crystal & space group & system & functional & V/N [Å^3/atom] & experimental value \\
\hline
monoclinic RuO$_2$ & C2/m & (001) biaxial strain, ε = -0.5% & MACE-MPA-0 (machine-learned potential) & 11.6 & unstrained RuO2 (P42/mnm): volume = 10.46 Å³/atom (diffraction) \\
trigonal Mn$_2$GeBr$_6$ & P-31m & ordered, space group P-31m, 33% unlike pairs & rev-vdW-DF2 & 27.4 & - \\